Task: estimate the PBE result for orthorhombic N4NbTa2Zr (space group Cmmm, #65) (at 4.5 GPa).
Answer: volume 10.9 Å³ per atom

Task: estimate the HSE06@PBE result for CsCl-type CsBr (space group Pm-3m) (at 3 GPa).
Answer: computed band gap 5.85 eV
Measurements on CsBr (Pm-3m) at ambient pressure find a band gap of 7.3 eV.

Task: estimate the HSE06 result for rhombohedral ordered AlP0.5Sb0.5 (space group R3m, #160) (+0.5% biaxial strain in the (0001) plane).
Answer: computed smallest direct gap 1.053 eV

Q: What does PBE+D3(BJ) give for orthorhombic BiTaTe4 (space group Pmn2_1, #31)?
A: The volume is 30.5 Å³ per atom.

Q: What does r²SCAN give for trigonal CMo4N3Ti8 (space group P-3m1, #164)?
A: The lattice constant a is 2.920 Å, the lattice constant c is 28.50 Å, the density is 6.475 g/cm³, the mean distance to the nearest neighbour is 2.279 Å, the shortest distance from Mo to its first shell of neighbours is 2.882 Å and the longest distance from Mo to its first shell of neighbours is 2.920 Å.

Task: estimate the PBEsol result for rhombohedral FeLa2O6Sr (space group R-3, #148).
Answer: lattice constant a 5.955 Å, lattice constant c 13.31 Å, density 6.302 g/cm³ and mean distance to the nearest neighbour 2.045 Å

Task: estimate the LDA result for orthorhombic BrGaS (space group Pmmn, #59) (-3.6% uniaxial strain along [010]).
Answer: computed band gap 1.13 eV

Task: estimate the PBE result for orthorhombic AsIn8PSb6 (space group Imm2, #44) (+0.75% uniaxial strain along [100]).
Answer: computed band gap 0.00 eV